{"formula": "WMoSe2S2", "sg": "P-6m2", "case": "4 + 4 superlattice", "observed": "WMoSe2S2 (alloy, P63/mmc): optical gap = 1.74 eV (nanostructure, UV-Vis absorbance)", "xc": "HSE06@PBE", "calculated energy gap [eV]": 0.89}
{"formula": "HfZrSe2Te2", "sg": "Cm", "case": "1 + 1 superlattice", "xc": "AM05", "calculated energy gap [eV]": 0.00}
{"formula": "PtTe", "case": "sheet, two layers, turned 180°, Te over Pt", "xc": "r2SCAN", "calculated energy gap [eV]": 0.00}
{"formula": "HfZr3C2N2", "sg": "Pmm2", "case": "superlattice period 2 + 2", "xc": "PBEsol", "calculated energy gap [eV]": 0.00}
{"formula": "In2AlGaAs2P2", "sg": "Pmm2", "case": "superlattice period 1 + 1", "xc": "HSE06@PBE", "calculated energy gap [eV]": 1.46}
{"formula": "rock-salt CsBr", "sg": "Fm-3m", "observed": "CsBr (Pm-3m): band gap = 7.3 eV", "xc": "PBE", "calculated energy gap [eV]": 4.27}
{"formula": "InSe", "case": "sheet", "xc": "HSEsol", "calculated energy gap [eV]": 2.37}
{"formula": "GaS", "case": "sheet, two layers, turned 180°, S over a hollow", "xc": "PBE+D3", "calculated energy gap [eV]": 2.05}
{"formula": "RbLiS", "sg": "P4/nmm", "xc": "PBE+D3(BJ)", "calculated energy gap [eV]": 2.85}
{"formula": "GeSb2Se4", "case": "sheet, bilayer, parallel stacking, Se above subsurface Se", "xc": "LDA", "calculated energy gap [eV]": 0.00}
{"formula": "Nb2Mo4IrPt", "sg": "Pm", "xc": "PW91", "calculated energy gap [eV]": 0.00}
{"formula": "ordered Sn0.5Ge0.5C", "sg": "P-4m2", "xc": "GW (G0W0 from PBE)", "calculated energy gap [eV]": 1.77}
{"formula": "Ga2AlInSb4", "sg": "Pmm2", "case": "2 + 2 superlattice", "xc": "PBE", "calculated energy gap [eV]": 0.00}
{"formula": "hexagonal Na3P", "xc": "rVV10", "calculated energy gap [eV]": 0.46}
{"formula": "BiSbSe2Te", "case": "sheet, 2L, θ = 180°, Se atop Te", "xc": "LDA", "calculated energy gap [eV]": 0.53}
{"formula": "Al2CO", "sg": "R3m", "xc": "optB88-vdW", "calculated energy gap [eV]": 0.00}